Simulation summary

When the zinc indium scandium oxide Zn4InScO7 [P6_3/mmc] is calculated with SevenNet-l3i5 (machine-learned potential) (remark: without LO-TO splitting), the top optical phonon is 627 cm⁻¹.

We ran SevenNet-0 (machine-learned potential) on the platinum cobalt silicide PtCo7Si4 [Pmm2] (remark: without LO-TO splitting) and found that its top optical phonon is 458 cm⁻¹.

We ran PET-OMAD-S (machine-learned potential) on Mg2ZnO3 [P-3m1] (+2% uniaxial strain along [0001]) (remark: without LO-TO splitting) and found that its top optical phonon is 597 cm⁻¹.

When ordered Sn0.5Ge0.5S [Cm] is calculated with MACE-MPA-0 (machine-learned potential) (remark: without LO-TO splitting), the top optical phonon is 245 cm⁻¹.

We ran MACE-MPA-0 (machine-learned potential) on the gallium aluminum selenide GaAlSe3 [Cm] (remark: without LO-TO splitting) and found that its top optical phonon is 357 cm⁻¹.

We ran GGA-PBEsol on Ti2Si3C5 [P3m1] (pressurized to 5 GPa) (remark: without LO-TO splitting) and found that its top optical phonon is 874 cm⁻¹.

When anatase-type ZrO2 is calculated with GGA-PBEsol (remark: without LO-TO splitting), the top optical phonon is 618 cm⁻¹. Experimentally, ZrO2 (monoclinic, P21/c) has a highest zone-centre phonon of 753 cm⁻¹ (powder, Raman spectroscopy).

When Ca2ZnH6 [I4/mmm] is calculated with GGA-PBEsol (remark: without LO-TO splitting), the top optical phonon is 1409 cm⁻¹.

We ran GGA-PBEsol on PbSi2C3 [Imm2] (under uniaxial strain of +2.4% in the [010] direction) (remark: without LO-TO splitting) and found that its top optical phonon is 797 cm⁻¹.

We ran revPBE+D3(BJ) on intermetallic Li3Pb [Fm-3m] (remark: without LO-TO splitting) and found that its top optical phonon is 381 cm⁻¹.

We ran GGA-PBE on marcasite-type FeSe2 [Pnnm] (+2% biaxial strain in the (010) plane, other dimensions held) (remark: without LO-TO splitting) and found that its top optical phonon is 288 cm⁻¹.

We ran PET-MAD-S 1.6 (machine-learned potential) on intermetallic Ti3W2Al11 [P4mm] (remark: without LO-TO splitting) and found that its top optical phonon is 382 cm⁻¹.

When Li3As [Fm-3m] is calculated with PBE+D3 (remark: without LO-TO splitting), the top optical phonon is 405 cm⁻¹.

When GaAlAsSb [P3m1] is calculated with SCAN (remark: without LO-TO splitting), the top optical phonon is 362 cm⁻¹.

We ran GGA-PBEsol on the lead zirconium titanium oxide Pb2ZrTiO6 [Pmm2] (-0.5% (001) biaxial strain) (remark: without LO-TO splitting) and found that its top optical phonon is 722 cm⁻¹.

We ran GGA-PBEsol on SrRu2As2 [I4/mmm] (-3% uniaxial strain along [100]) (remark: without LO-TO splitting) and found that its top optical phonon is 291 cm⁻¹.

When ordered InP0.5As0.5 [P-4m2] (-0.8% (110) biaxial strain) is calculated with GFN1-xTB (tight binding) (remark: without LO-TO splitting), the top optical phonon is 332 cm⁻¹.

When rock-salt HfC is calculated with DFT-LDA (remark: without LO-TO splitting), the top optical phonon is 471 cm⁻¹.

We ran GGA-PBE on intermetallic ZnTiIr2 [Fm-3m] (under biaxial strain of -2.4% in the (111) plane, other dimensions fixed) (remark: without LO-TO splitting) and found that its top optical phonon is 269 cm⁻¹.

When Fe2CoAu [P4/mmm] is calculated with SevenNet-l3i5 (machine-learned potential) (remark: doubtful: it relaxed to a cell whose proportions differ from the given one's by over 8%; without LO-TO splitting), the top optical phonon is 343 cm⁻¹.

When CdHg5S6 [Pm] is calculated with GGA-PBE (remark: without LO-TO splitting), the top optical phonon is 267 cm⁻¹.

When intermetallic CoPtNi2 [R-3m] is calculated with EAM (force field) (remark: without LO-TO splitting), the top optical phonon is 298 cm⁻¹.

When VGeGa [Fdd2] is calculated with SevenNet-l3i5 (machine-learned potential) (remark: without LO-TO splitting), the top optical phonon is 302 cm⁻¹.

We ran r²SCAN on ordered Zr0.5Ti0.5Se2 [P2/c] (remark: without LO-TO splitting) and found that its top optical phonon is 277 cm⁻¹.

When intermetallic Ni3Pd [Fm-3m] (pressurized to 4 GPa) is calculated with GGA-PBE (remark: without LO-TO splitting), the top optical phonon is 237 cm⁻¹.

When AgAuI2 [P3m1] is calculated with GGA-PBEsol (remark: without LO-TO splitting), the top optical phonon is 126 cm⁻¹.

We ran PET-OMat-S (machine-learned potential) on Heusler Ni2ZnGe (pressurized to 1.5 GPa) (remark: without LO-TO splitting) and found that its top optical phonon is 213 cm⁻¹.

When cadmium dolomite (MgCdC2O6) (shear strain of +3.6% between the [1-100] and [0001] directions) is calculated with GGA-PBE (remark: without LO-TO splitting), the top optical phonon is 1398 cm⁻¹.

When the magnesium copper oxide Mg4CuO5 [I4/m] is calculated with MACE-MPA-0 (machine-learned potential) (remark: without LO-TO splitting), the top optical phonon is 475 cm⁻¹.

When beta-SnTe (-3% (001) biaxial strain) is calculated with GGA-PBEsol (remark: without LO-TO splitting), the top optical phonon is 72 cm⁻¹. In experiments on unstrained SnTe (rock salt, Fm-3m), the zone-centre TO phonon is 3.2 meV (4 K).

When a sheet of MoTe2 (+1.6% uniaxial strain in its plane, at right angles to a shortest lattice vector, other dimensions held) is calculated with GGA-PBEsol (remark: without LO-TO splitting), the top optical phonon is 294 cm⁻¹.

We ran GGA-PBEsol on the lead lanthanum aluminum oxide PbLaAlO4 [I4mm] (remark: without LO-TO splitting) and found that its top optical phonon is 643 cm⁻¹.